compound	symmetry	system	functional	remark	result	lab value
Pb₂Si₆C₇Ge	P3m1	-3.6% biaxial strain in the (0001) plane	LDA	-	mean atomic volume 12.2 A^3/atom	-
KLaHfNbO6	F-43m	-	PET-MAD-S 1.6 (machine-learned potential)	-	mean atomic volume 13.4 A^3/atom	-
Al₂Sc₃BN₆	P3m1	-	r2SCAN	-	ρ_calc 3.332 g cm⁻³; average nearest-neighbor distance ⟨dNN⟩ 1.869 Å; cell parameter a 3.250 Å; lattice constant c 15.46 Å; mean Sc-site bond distance (CN = 4) 2.046 Å	-
V₂LiO₄	Fd3̄m	+0.75% biaxial strain in the (001) plane	r2SCAN	-	ρ_calc 4.102 g cm⁻³; average nearest-neighbor distance ⟨dNN⟩ 1.945 Å; smallest first-neighbour distance of lithium 1.935 Å; longest Li–X distance (X = first-shell neighbor) 1.935 Å; out-of-plane strain ε⊥ for the (001) orientation -0.740 %	-
TiLa₄CAs₄	P6̄m2	-	PET-OMat-S (machine-learned potential)	-	GH 10.94 GPa; VRH Young's modulus 30.54 GPa; c11 77.06 GPa; c12 69.01 GPa; c13 18.29 GPa; c33 81.65 GPa	-
NbGe	Fm3̄m	-	LDA	-	DOS near EF (about ±0.2 eV) 0.717 states/eV per atom; average electron speed at the Fermi level 4.950 10⁵ m/s; GH 61.37 GPa; VRH Young's modulus 163.7 GPa; c11 394.8 GPa; c12 49.21 GPa	-
CdCu3SnSiO8	R3m	-3% biaxial strain in the (0001) plane	PBEsol	-	out-of-plane strain ε⊥ for the (0001) orientation 3.983 %	-
Fe₂As	P4/nmm	-	LDA	-	mean atomic volume 11.8 A^3/atom	volume 13.10 Å³/atom (diffraction)
w-InN	-	+1.6% uniaxial strain along [0001]	WC	-	mean atomic volume 16.0 A^3/atom	unstrained InN (P63mc): volume 15.39 Å³/atom (diffraction)
PbTaS₂	P6₃/mmc	-1.6% biaxial strain in the (0001) plane	PBE	doubtful	DOS near EF (about ±0.2 eV) 0.358 states/eV per atom; energy relative to the unstrained structure 6.569 meV atom⁻¹	-
In₂Sc₂YN₅	R3̄m	+1.6% biaxial strain in the (0001) plane	PBEsol	-	cell parameter a 3.332 Å; lattice constant c 39.44 Å; ρ_calc 6.284 g cm⁻³; average nearest-neighbor distance ⟨dNN⟩ 2.311 Å; smallest first-neighbour distance of yttrium 2.389 Å; longest Y–X distance (X = first-shell neighbor) 2.389 Å	-
Co₂Nb	Fd3̄m	-0.5% biaxial strain in the (111) plane	PET-OMat-S (machine-learned potential)	-	mean atomic volume 12.6 A^3/atom	unstrained Co2Nb (Fd-3m): volume 12.95 Å³/atom (diffraction)
Zn₃HgS₄	P3m1	-	MACE-MPA-0 (machine-learned potential)	-	heat of formation -0.62 eV atom⁻¹	-
VAlAs₂I₂	Cm	-	vdW-DF-cx	-	DOS near EF (about ±0.2 eV) 0.342 states/eV per atom; degree of spin polarisation around EF 19.58 %; maximum atom-resolved spin moment 0.848 Bohr magnetons	-
MoWO₆	Imma	at 4 GPa	r2SCAN	-	cell parameter a 7.452 Å; b 7.453 Å; lattice constant c 7.892 Å; ρ_calc 5.694 g cm⁻³; average nearest-neighbor distance ⟨dNN⟩ 1.808 Å; smallest first-neighbour distance of molybdenum 1.722 Å	-
SnPtLa	F4̄3m	-	r2SCAN	-	DOS near EF (about ±0.2 eV) 1.858 states/eV per atom; average electron speed at the Fermi level 1.719 10⁵ m/s	-
AlGaNP	P3m1	-	PET-OMat-S (machine-learned potential)	-	mean atomic volume 15.9 A^3/atom	-
In2Ga3AlAs6	P3m1	+1% biaxial strain in the (0001) plane, other dimensions held	PBEsol	-	calculated band-gap energy 0.00 eV	-
Ti5Al2C3	R-3m	+1% biaxial strain in the (10-10) plane, other dimensions held	PBEsol	-	average nearest-neighbor distance ⟨dNN⟩ 2.251 Å; smallest first-neighbour distance of carbon 2.059 Å; longest C–X distance (X = first-shell neighbor) 2.190 Å	-
Au₈HfCaSb₄	C2/m	-	vdW-DF	-	DOS near EF (about ±0.4 eV) 0.412 states/eV per atom	-
CsTe₂O₆	Fd3̄m	-	MACE-MPA-0 (machine-learned potential)	-	mean atomic volume 16.4 A^3/atom	volume 15.27 Å³/atom (233 K, diffraction)
VHfO₄	P4̄m2	on the lattice of HfSnO4	PBE	-	magnetic moment 0.17 μ_B/atom	-
Sr2MgGe2O7	P-421m	+1% uniaxial strain along [001]	PBEsol	-	mean atomic volume 14.8 A^3/atom	-
TaSbO₅	Cmcm	-	PET-OMat-S (machine-learned potential)	-	mean atomic volume 18.8 A^3/atom	-